According to HSE06, cubic Ag2O [Pn-3m] has a calculated min. direct gap of 1.196 eV. When it is measured, the band gap is 1.2 eV. According to GGA-PBEsol, La₄Y₂O₉ [R3] (+1% biaxial strain in the (0001) plane) has a lowest optical phonon frequency at Γ (imaginary shown as negative) of 84.28 cm-1. According to GGA-PBEsol, L10 FeNi (+1% biaxial strain in the (001) plane) (remark: doubtful) has an E_strained − E_unstrained of 1.410 meV/atom. At the MACE-MPA-0 (machine-learned potential) level, Li₄CoCuIn₂ [R3m] shows a V/N of 15.6 Å^3/atom. At the GGA-PBE level, LiPt₂InF₈ [I422] (on the lattice of LiNi2InF8) shows an avg. NN distance r_NN of 2.013 Å and a Pt-site bond length averaged over the 4 nearest neighbours of 1.978 Å. At the PBE+D3(BJ) level, WMoTe4 [Pm] (+3% biaxial strain in the (001) plane) shows a V/N of 25.1 Å^3/atom. According to WC, β-Mg3As2 [P-3m1] has a calculated min. direct gap of 0.931 eV. Experimentally, Mg3As2 (cubic, Ia-3) has a band gap of 2.6 eV. At the PET-OMat-S (machine-learned potential) level, PtCoGeSi [Pm] shows a V/N of 14.2 Å^3/atom. According to GLLB-SC, Tl2ZnTiS4 [C2/m] (+4.5% shear strain between [100] and [010]) (remark: doubtful) has an electron effective mass of 0.71 m0. According to r²SCAN, TiSi₄C₅ [I4̄m2] (remark: doubtful) has an electron effective mass of 1.66 m0. According to PET-OMat-S (machine-learned potential), Ni4Si3Ge [Pm] (-1.5% biaxial strain in the (001) plane) has a V/N of 12.3 Å^3/atom. According to PET-MAD-S 1.6 (machine-learned potential), a 2D sheet of WSeTe has an E_f of -0.31 eV per atom. According to LDA, W4Se5Te3 [Pm] has a hole effective mass (harmonic mean over directions) of 1.193 m0. At the PW91 level, ScGaAs₂ [P3m1] shows an electron effective mass of 0.10 m0. At the SevenNet-l3i5 (machine-learned potential) level, a 2D sheet of TiS₂ shows an average in-plane Young's modulus of the sheet of 65.35 N/m. According to GGA-PBEsol, In₆WO₁₂ [R3̄] (+3% biaxial strain in the (0001) plane) has a lattice parameter a of 9.797 Å, a unit-cell parameter c of 8.721 Å, a D_calc of 7.317 g/cm3, an avg. NN distance r_NN of 2.052 Å, a shortest W nearest-neighbour distance of 1.936 Å and a maximum first-shell W–neighbour separation r_max of 1.936 Å. Experiment gives unstrained In6WO12 (rhombohedral, R-3) a = 9.48, c = 8.941 Å (powder, X-ray diffraction). At the PET-OMat-S (machine-learned potential) level, Nb₄Se₃ [R3̄m] shows a V/N of 18.9 Å^3/atom. At the GGA-PBEsol level, MnCoGe [P63/mmc] (+1% biaxial strain in the (0001) plane) shows a strain along the (0001) plane normal of -0.477 %. According to WC, Pb₂TiSiO₆ [P4/mmm] (at 7.5 GPa) has a calculated min. direct gap of 1.456 eV. According to PBE+U, Ca₂Mn₃O₈ [C2/m] has a magnetic moment of 0.69 Bohr magnetons per atom. At the r2SCAN+SOC level, Ta₄AlC₃ MAX phase (+2.4% biaxial strain in the (0001) plane) shows a N(E) within ~0.4 eV of E_F of 0.295 states/eV per atom. According to PBE+D3, hexagonal CdS has a V/N of 25.6 Å^3/atom. In experiments on CdS (P63mc), the volume is 25.12 Å³/atom (diffraction). According to GGA-PBEsol, Rb₂SrSnIBr₅ [Pmmm] has an electron effective mass of 0.24 m0. According to GGA-PBE, SiC [P6̄m2] has a V/N of 9.2 Å^3/atom. In the lab, SiC (R3m) shows a volume of 10.33 Å³/atom (diffraction).